First-principles data

With r2SCAN+rVV10, we obtain for CuGePS (R3m) a calculated band gap of 0.0 eV.

With r2SCAN+U, we obtain for nickel monoxide (Fm-3m, No. 225) an electron mass in the lightest direction of 1.17 mₑ, an electron mass in the heaviest direction of 1.17 mₑ, an electrons' distance to the next band at their edge of 0.87 eV, an electrons' least distance to the next band, among the states near their edge of 0.67 eV, a distance from the electrons' edge to the other spin's of 0.00 eV and a hole mass in the lightest direction of 1.10 mₑ. In the lab, it shows a hole mass of 6 m_e (rocksalt).

With r2SCAN, against HSE06's band edges, we obtain for an aluminum interstitial (Al<sub>i</sub>) in Sn<sub>2</sub>BeMgP<sub>4</sub> (I-4, No. 82) a defect's donor level, below the conduction-band bottom of 0.66 eV, a defect's acceptor level, above the valence-band top of 1.38 eV and a defect's deepest level, from the nearer band edge of 0.74 eV.

Calculations on PdCaTeO<sub>6</sub> (P-31c, No. 163) with r2SCANh yield a calculated band gap of 3.2 eV.

Calculations on the (010) surface of PtGeS (Pca21) with DFT-r2SCAN yield an ionization energy of 5.8 eV.

With DFT-r2SCAN, we obtain for PrCoGe (P4/nmm) a volume of 20 Å³/atom. Experiment gives it a volume of 19.67 Å³/atom (diffraction).

With r2SCAN+rVV10, we obtain for the Zn<sub>2</sub>Au<sub>2</sub>K (105) surface (I4/mmm, No. 139) a surface energy of 0.7 J/m2.

Calculations on SnHfSc (P4/nmm, No. 129) with DFT-r2SCAN yield a volume of 23 Å³/atom.